crystal	space group	system	expt.	functional	result
GeAsTe	Pnna	temperature: 300	-	Boltzmann equation in r2SCAN+rVV10	isotropic average of the lattice thermal conductivity tensor at 300 K (Boltzmann transport, r2SCAN meta-GGA) 2.37 W/(m K); smallest eigenvalue of the κL tensor at 300 K (r2SCAN-BTE) 0.54 W/(m K); κph anisotropy ratio (max/min, 300 K, r2SCAN-BTE) 6.15; average frequency-normalised phonon linewidth at 300 K (Boltzmann transport, r2SCAN) 0.84 %; wave-like tunneling fraction of the lattice thermal conductivity at 300 K from the Boltzmann transport equation with r2SCAN 3.51 %
CdRb2GeTe4	I-42m	temperature: 300	-	Boltzmann equation in r2SCAN	isotropic average of the lattice thermal conductivity tensor at 300 K (Boltzmann transport, r2SCAN meta-GGA) 0.76 W/(m K); smallest eigenvalue of the κL tensor at 300 K (r2SCAN-BTE) 0.52 W/(m K); κph anisotropy ratio (max/min, 300 K, r2SCAN-BTE) 2.38; mean fractional phonon linewidth ⟨Γ/ω⟩ at T = 300 K from r²SCAN 3.2 %
HgCd3Se4	I-42m	temperature: 300	-	Boltzmann equation in r2SCAN+rVV10	isotropic average of the lattice thermal conductivity tensor at 300 K (Boltzmann transport, r2SCAN meta-GGA) 1.08 W/(m K); smallest eigenvalue of the κL tensor at 300 K (r2SCAN-BTE) 1.07 W/(m K); κph anisotropy ratio (max/min, 300 K, r2SCAN-BTE) 1.02; mean phonon Γ/ω (r2SCAN+vdW, 300 K) 3.3 %; wave-like tunneling fraction of the lattice thermal conductivity at 300 K from the Boltzmann transport equation with r2SCAN 9.63 %
2H-InAs	-	temperature: 300, grain: 50	InAs (P63mc): thermal conductivity = 14 W/(m K) (nanostructure, 70 nm, along c, 295 K, 3-omega on suspended single nanowires)	Boltzmann equation in r2SCAN+rVV10	isotropic average of the lattice thermal conductivity tensor at 300 K (Boltzmann transport, r2SCAN meta-GGA) 24.52 W/(m K); smallest eigenvalue of the κL tensor at 300 K (r2SCAN-BTE) 24.15 W/(m K); κph anisotropy ratio (max/min, 300 K, r2SCAN-BTE) 1.05; average frequency-normalised phonon linewidth at 300 K (Boltzmann transport, r2SCAN) 1.03 %; wave-like tunneling fraction of the lattice thermal conductivity at 300 K from the Boltzmann transport equation with r2SCAN 0.21 %; r²SCAN+rVV10 κl,avg at T = 300 K and grain size d = 50 nm 5.6 W/(m K)